Simulation summary

Calculations on YAlO3 in Pnma with r²SCAN0 yield an elastic constant C33 of 412 GPa, an elastic constant C44 of 157 GPa and an elastic constant C66 of 181 GPa.
Calculations on TlInP2Se6 in P-1 with vdW-DF2 yield a volume of 31 Å³/atom. Experiment gives it a volume of 26.06 Å³/atom (175 K, diffraction).
Calculations on Ba3GeS5 in Pnma with optB86b-vdW yield an energy of formation of -1.7 eV/atom.
With LAK, we obtain for KEuPSe4 in P2_1/m a net moment of 1.0 μB/atom.
With MACE-MPA-0 (a learned potential that was trained on PBE), at its own relaxed structure and not DFT's, we obtain for CsCl-type LaAg a volume of 28 Å³/atom. In experiments on it, the volume is 26.58 Å³/atom (diffraction).
Calculations on wurtzite magnesium telluride in P6_3mc with r²SCAN0 yield a calculated least direct gap of 4.39 eV. When it is measured, the band gap is 3.49 eV (β, wurtzite, direct).
With revPBE, we obtain for thorium oxide in Fm-3m an isotropic shear modulus of 83.3 GPa, an isotropic Young's modulus of 216 GPa, an isotropic Poisson's ratio of 0.299, an elastic constant C11 of 342 GPa, an elastic constant C12 of 98.7 GPa and an elastic constant C13 of 98.7 GPa. In the lab, it shows a shear modulus of 100 GPa (fluorite), a Young's modulus of 240.4 GPa (fluorite, 298 K, sample density 9.722 g/cc), a Poisson's ratio of 0.284 (single crystal), a C11 of 367 GPa (fluorite, single crystal) and a C12 of 106 GPa (fluorite, single crystal).
With HSEsol, we obtain for cesium tetrachloromercurate in Pnma a lattice constant a of 9.765 Å, a lattice constant b of 7.493 Å and a lattice constant c of 13.706 Å. When Cs2HgCl4 (Pnma) is measured, a = 9.82, b = 7.607, c = 13.422 Å (orthorhombic, 300 K, powder XRD, on the paper's own axes).
Calculations on TmAu3 in Pmmn with r2SCAN yield a lattice constant a of 4.966 Å, a lattice constant b of 6.070 Å and a lattice constant c of 5.083 Å. In the lab, it shows a = 5.068, b = 6.03, c = 4.93 Å (diffraction, on the paper's own axes).
With r²SCAN+D4, we obtain for zinc chromite in Fd-3m a lattice constant a of 8.300 Å. Experimentally, it has a = 8.327 Å (spinel, X-ray diffraction).
With PBE, we obtain for green phase BaDy2CuO5 (remark: 4f moments left out) a spin moment of Cu of 0.54 μB.
Calculations on Heusler Ni2TiGa with AM05 yield a net moment of 0.0 μB/atom.
With r²SCAN with independent particles and HSE06's gap, at 589 nm, we obtain for magnesium thiogallate in C2/c (structure from r2SCAN relaxation) a refractive index of 2.38 and a birefringence of 0.0650.
With PBE0, we obtain for H3PO4 in P21/c a lattice constant a of 5.928 Å, a lattice constant b of 4.811 Å, a lattice constant c of 12.483 Å and a cell angle β of 96.73 degrees.
Calculations on alpha-rhodium sesquioxide with MS2 yield an energy of formation of -0.9 eV/atom. In experiments on Rh2O3 (phase not stated), the formation enthalpy is -382.39 kJ/mol, or -0.79263 eV/atom (298 K).
Calculations on B2 RuGa with rev-vdW-DF2 yield a lattice constant a of 3.014 Å. Experiment gives it a = 3.01 Å (diffraction).
Calculations on columbite-type magnesium niobate with HSE06+D3 yield an electronic permittivity of 4.30.
Calculations on Cd12Ge17B8O58 in P-4 with r²SCANh yield a volume of 11 Å³/atom. Measurements on it find a volume of 11.02 Å³/atom (293 K, diffraction).
Calculations on mercury dichloride in Pnma (after r2SCAN+rVV10 structural relaxation) with PBE0 (remark: it relaxed far from the starting structure) yield a calculated band gap of 4.9 eV. Measurements on HgCl2 (Pnma) find a band gap of 4.4 eV.
With HSE06+D3, we obtain for rhombohedral Bi in R-3m an isotropic shear modulus of 25.6 GPa, an isotropic Young's modulus of 64.9 GPa, an isotropic Poisson's ratio of 0.266, an elastic constant C11 of 98.2 GPa, an elastic constant C12 of 27.1 GPa and an elastic constant C13 of 31.7 GPa. Measurements on Bi (R-3m) find a shear modulus of 12 GPa, a Young's modulus of 32 GPa (rhombohedral), a Poisson's ratio of 0.33 (α-As type), a C11 of 63.5 GPa (trigonal, single crystal, 293 K, ultrasonic), a C12 of 24.9 GPa (trigonal, single crystal, 298 K, adiabatic) and a C13 of 24.7 GPa (single crystal, 295 K).
With HSEsol, we obtain for CdCl2-type nickel dichloride a calculated least direct gap of 4.16 eV. As measured, it has a band gap of 4.7 eV.
Calculations on cubic BaZrO3 in Pm-3m with vdW-DF-cx yield a volume of 15 Å³/atom. As measured, BaZrO3 (Pm-3m) has a volume of 14.73 Å³/atom (diffraction).
Calculations on sodium trititanate in P2_1/m with MS2 yield an energy of formation of -2.9 eV/atom. Experimentally, it has a formation enthalpy of -3482 kJ/mol (298 K, Kubaschewski's thermochemical tables).
Calculations on Lu5In3 in P63/mcm with revPBE yield an energy of formation of -0.3 eV/atom.
With HSEsol, we obtain for BaLa2ZnO5 in I4/mcm an electronic permittivity of 4.22.
With LDA, we obtain for matlockite-type lead bromofluoride an energy of formation of -1.7 eV/atom.
With r²SCANh, we obtain for EuIn2As2 in P6_3/mmc (remark: in its own antiferromagnetic order) a net moment of 0.0 μB/atom. Experiment gives EuIn2As2 (P63/mmc) a saturation moment per atom of 1.4 μB (hexagonal, single crystal, in a saturating field, 5 K, SQUID magnetisation).
With r²SCAN+rVV10, we obtain for rhombohedral BiFeO3 in R3c an elastic constant C33 of 164 GPa, an elastic constant C44 of 40.0 GPa and an elastic constant C66 of 52.0 GPa. In experiments on it, the C44 is 40 GPa (by acoustic pump-probe spectroscopy, on a single crystal).
With B3LYP, we obtain for lead monoxide in P4/nmm (remark: it relaxed far from the starting structure) a volume of 28 Å³/atom. Experimentally, it has a volume of 19.88 Å³/atom (300 K, diffraction).
Calculations on wurtzite-derived zinc silicon nitride with r²SCAN+rVV10 yield an energy of formation of -1.0 eV/atom.
Calculations on diamond-cubic germanium with MS2 yield a calculated band gap of 0.6 eV.
Calculations on Heusler Pd2HfIn with r²SCAN+rVV10 yield a lattice constant a of 6.519 Å. Experimentally, it has a = 6.53 Å (polycrystal, powder XRD).